Lattice constant a, by material and method

BaCr2As2 (I4/mmm)
- experiment: 3.95 Å (ThCr2Si2 type tetragonal, 2 K, powder neutron diffraction)
- experiment: 3.963 Å (tetragonal ThCr2Si2 type, literature experimental lattice parameter)
- experiment: 3.968 Å (tetragonal ThCr2Si2 type, 300 K, X-ray diffraction)
- experiment: 3.967 Å (Guinier powder XRD)
- calculated, DFT-PBE: 3.967 Å

L10 FePd
- experiment: 2.73 Å (L1_0, small primitive tetragonal cell)
- calculated, DFT-PBEsol: 2.664 Å
- calculated, DFT (LDA): 2.631 Å
- calculated, DFT-PBE: 2.709 Å

Eu2MgH6 (P-3m1)
- experiment: 5.506 Å (joint refinement of neutron and synchrotron powder diffraction)
- calculated, DFT-PBEsol: 5.292 Å

BaHgO2 (R-3m)
- experiment: 4.099 Å (powder, diffraction)
- calculated, DFT-PBEsol: 4.096 Å
- calculated, DFT-r2SCAN: 4.122 Å
- calculated, DFT-PBE: 4.205 Å